Simulation summary

According to DFT (LDA), PdAl2 (space group Fm-3m) has a N(E) within ~0.4 eV of EF of 0.400 states/eV per atom.

At the r2SCAN+D3(BJ)-ATM level, Na3ScP2O8 (space group C2/m) shows a mean electronic dielectric constant ε∞ of 2.709 and a directionally averaged long-wavelength refractive index of 1.646.

At the DFT-PBEsol level, TaWCN (space group Pmm2) shows a N(E) within ~0.2 eV of EF of 0.085 states/eV per atom, a G_VRH of 273.1 GPa, a Hill Young's modulus EH of 662.0 GPa, a Drude ħω_p (rms average over x, y and z) of 1.939 eV, a directionally averaged resistivity–mean free path product of 59.26 10⁻¹⁶ Ω m² and a Poisson's ratio from the Hill-averaged bulk and shear moduli of 0.212.

According to r2SCAN+rVV10, SrMnF6 (space group R-3m) has a hole conductivity effective mass (directional harmonic mean) of 4.157 m_e and a largest local magnetic moment (spin contribution) of 2.560 Bohr magnetons.

According to DFT-r2SCAN, PbSn2ZnSeS3 (space group Cm) (remark: doubtful) has a hole conductivity effective mass (directional harmonic mean) of 0.336 m_e.

At the DFT-PBEsol level, NbMo3CN3 (space group P3m1) shows a compression modulus of 367 GPa.

In the lab, unstrained NbS (P63/mmc) shows a volume of 15.42 Å³/atom (diffraction). At the vdW-DF3-opt1 level, NiAs-type NbS ((10-10) plane strained biaxially by -3%) shows a cell volume per atom of 15 A^3/atom.

At the DFT-r2SCAN level, CaAg2Te2 (space group P-3m1) shows a me* of 0.15 m_e.

At the DFT-r2SCAN level, Na2Ta2SeS3 (space group P3m1) shows a me* of 0.52 m_e.

At the DFT-r2SCAN level, Ca2Rh3Co2B4 (space group Fmmm) shows an a-axis length of 5.274 Å, a cell length b of 9.734 Å, a unit-cell parameter c of 10.81 Å, a density of 6.585 g/cc and a nearest-neighbor distance averaged over all atoms of 2.185 Å.

At the DFT-HSE06 level, ZnGeS2 (space group P3m1) shows a theoretical direct gap Eg,dir of 2.174 eV.

At the HSE06+BSE level, MgInAlSe4 (space group I-4) shows a real part of the complex refractive index at 589 nm with excitonic effects of 2.690.

At the DFT-r2SCAN level, RbB3S5 (space group P1) (lattice fixed to that of KB3S5) (remark: without LO-TO splitting) shows a highest optical phonon frequency at Γ of 970 cm-1.

At the DFT-r2SCAN level, Yb4Ag3PtSb4 (space group P-43m) shows a cell volume per atom of 25 A^3/atom.

At the DFT-PBEsol level, VMnGa (space group I4mm) (+0.75% uniaxial strain along [001]) (remark: without LO-TO splitting) shows a highest optical phonon frequency at Γ of 347 cm-1.

At the PET-MAD-S 1.6 (machine-learned potential) level, YGaF6 (space group R-3) shows a cell volume per atom of 15 A^3/atom.

According to SevenNet-l3i5 (machine-learned potential), WCu5Al4 (space group P4/mmm) (remark: doubtful: it relaxed to a cell whose proportions differ from the given one's by over 8%) has a G_VRH of 19.38 GPa, a Hill Young's modulus EH of 55.39 GPa, a second-order elastic constant C11 of 151.0 GPa, a second-order elastic constant C12 of 108.3 GPa, a second-order elastic constant C13 of 130.4 GPa and a second-order elastic constant C33 of 141.0 GPa.

According to rVV10, NbMo3Se8 (space group P-6m2) has a formation energy per atom of -0.6 eV per atom.

According to r2SCAN+rVV10, NiGe2 (space group Pnnm) has a cell volume per atom of 15 A^3/atom.

According to DFT-HSE06, ordered IrPTe0.75S0.25 (space group R3) ((0001) plane strained biaxially by +1.5%) has an εzz (z normal to the (0001) plane) of -1.073 %.

At the PBEsol+D3(BJ) level, Ca2SnP2 (space group Cmc21) shows a me* of 3.53 m_e.

At the DFT-r2SCAN level, CaLa2Mg (space group P4/mmm) shows a ρλ figure of merit for basal-plane transport of 30.52 10⁻¹⁶ Ω m² and a ρ0λ along c of 28.91 10⁻¹⁶ Ω m².

According to HLE17, ordered PbS0.2Te0.8 (space group R3m) has a hole conductivity effective mass (directional harmonic mean) of 1.081 m_e.

At the DFT-HSE06 level, MgRu2Al3 (space group P4/mmm) shows a N(E) within ~0.2 eV of EF of 0.186 states/eV per atom, a G_VRH of 96.23 GPa, a Hill Young's modulus EH of 230.4 GPa, a second-order elastic constant C11 of 306.9 GPa, a second-order elastic constant C12 of 86.52 GPa and a second-order elastic constant C13 of 78.07 GPa.